Computed values

According to DFT (r2SCAN), BiSbTeSe<sub>2</sub> in R3m has a net magnetization of 0.00 Bohr magnetons per atom.

At the hybrid DFT (HSE06) level, Föppl-structure Li<sub>2</sub>O<sub>2</sub> (temperature: 300) shows a BTE-predicted c-direction phonon thermal conductivity κ<sub>ph</sub> at 300 K in HSE06 of 4.41 W/m·K.

At the AMSET without the carriers' screening of phonons (r²SCAN's bands fitted to HSE06's, with spin-orbit coupling) level, LiCuIn<sub>2</sub>Te<sub>4</sub> in I-4 shows a hole mobility at 600 K (AMSET) of 41 cm²/Vs, a p-type PF_max (AMSET, 600 K) of 16.4 μW/(cm K²), a p-type Seebeck coefficient S (10¹⁹ cm⁻³, 600 K, AMSET) of 369 μV/K, a peak p-type ZT at 600 K with an assumed lattice thermal conductivity of 0.64, an AMSET hole mobility along the second-best axis at 600 K of 40 cm²/Vs and a polar optical phonon scattering rate of holes in the pure crystal at 600 K of 76.6 per ps.

According to a photodiode's simulation (drift-diffusion, with HSE06's gap and AMSET on r²SCAN's bands), zircon-type LuVO4 in I41/amd has a photodiode f<sub>3dB</sub> of 1.17 GHz, a product of 3 dB bandwidth and QE of 1.17 GHz, a saturation current density J<sub>sat</sub> of 109.0 A/cm² and a QE at 193 nm of 100 %.

According to DFT (r2SCAN), CaNi2Zn3 in P6/mmm has a net magnetization of 0.00 Bohr magnetons per atom.

At the r²SCAN+U level, SrCu(SO3)2 in C2/c shows a net magnetization of 0.00 Bohr magnetons per atom.

According to DFT (r2SCAN), the (20-1) surface of La3Mg7Ir4 in C2/m has a work function φ of 3.31 eV.

According to DFT (r2SCAN), the (105) surface of ScZr2N3 in Immm has a work function φ of 2.01 eV.

At the DFT (r2SCAN) level, YCuTe<sub>2</sub> in P3m1 shows a ΔH<sub>f</sub> of -1.06 eV per atom.

According to DFT (r2SCAN), the (001) surface plane of Fe<sub>3</sub>GaSi<sub>2</sub> in P4/mmm (no spin) has a surface energy γ of 2.43 J/m^2.

At the DFT (r2SCAN) level, LaVO<sub>4</sub> in P2<sub>1</sub>/c shows a high-frequency dielectric constant ε<sub>∞</sub> (r2SCAN) of 4.20.

At the DFT (r2SCAN) level, the (11-26) surface plane of HfZr<sub>2</sub>Co<sub>9</sub> in R-3m shows a surface energy γ of 2.31 J/m^2.

At the r²SCAN+rVV10 level, Sc<sub>2</sub>GeTe<sub>4</sub> in P2/m shows a density ρ of 5.49 g cm⁻³ and an E<sub>coh</sub> of 4.20 eV per atom.

In experiments on GdBO3 (C2/c), the volume is 11.34 Å³/atom (293 K, diffraction). According to DFT (r2SCAN), GdBO3 in C2/c has a mean atomic volume of 11.3 Å³ per atom.

According to r²SCAN+rVV10, the (20-1) surface of Bi4Te5S in Cm has a surface energy γ of 0.40 J/m^2.

At the HSE06 with spin-orbit coupling where it matters, over all directions level, thortveitite-type In<sub>2</sub>Si<sub>2</sub>O<sub>7</sub> shows a conduction-band effective mass of 0.39 m0.

According to Boltzmann equation in r²SCAN+rVV10, Cd2Sn2Sb3P in C2 has an off-diagonal share of the lattice thermal conductivity at 300 K from r2SCAN Boltzmann transport of 1.38 % and a mean fractional phonon linewidth ⟨Γ/ω⟩ at T = 300 K from vdW-corrected r²SCAN of 1.6 %.

According to harmonic phonons (r²SCAN+U, with PBEsol+U's Born charges), F8 Na1 Sr2 U1 in I4/mmm has a minimum Γ-point optical phonon frequency using r2SCAN with a Hubbard U correction (imaginary modes negative) of 88 cm⁻¹, a ⟨ω<sub>ph</sub>⟩ (r2SCAN+U) of 213 cm⁻¹, a zero-point vibrational energy (ZPVE) calculated with r2SCAN+U of 39.5 meV atom⁻¹, an upper limit of the r²SCAN+U phonon spectrum of 425 cm⁻¹, a one-dimensional root-mean-square displacement of fluorine at 0 K from r2SCAN+U of 0.0644 Å and an average F force constant from r2SCAN with a Hubbard U correction of 76 N/m.

At the hybrid DFT (HSE06) level, Mg<sub>4</sub>ZnO<sub>5</sub> in C2/m shows a theoretical bandgap of 5.41 eV.

At the derived from AMSET without the carriers' screening of phonons (r²SCAN's bands fitted to HSE06's, with spin-orbit coupling), and from the phonons' Boltzmann equation (r²SCAN) level, BaTa8O14 in Pbam shows a p-type zT_max at 600 K with κ<sub>lat</sub> extrapolated from 300 K of 0.0165.

At the r²SCAN with the coupling to phonons level, Ca<sub>3</sub>Cu<sub>4</sub>Zn<sub>4</sub> in I-43m shows a γ (r2SCAN, with SOC correction if any) of 10.38 mJ/(mol K²).

Measurements on MoSe2 (P63/mmc) find a band gap of 1.1 eV (2H, indirect). At the DD-r²SCANH with spin-orbit coupling level, 2H-MoSe<sub>2</sub> in P6<sub>3</sub>/mmc shows a theoretical bandgap of 1.34 eV.

Experiment gives NaAsS2 (P21/c) a density of 2.86 g/cm³ (monoclinic, directly measured density). According to r²SCAN+rVV10, NaAsS2 in P21/c has a density ρ of 2.96 g cm⁻³, an energy relative to competing phases of -43 meV atom⁻¹ and an E<sub>coh</sub> of 3.30 eV per atom.

At the DFT (r2SCAN) level, mitrofanovite Pt<sub>3</sub>Te<sub>4</sub> shows a line resistivity at 8 nm linewidth and 300 K (square cross-section, r2SCAN) of 32.5 micro-ohm cm.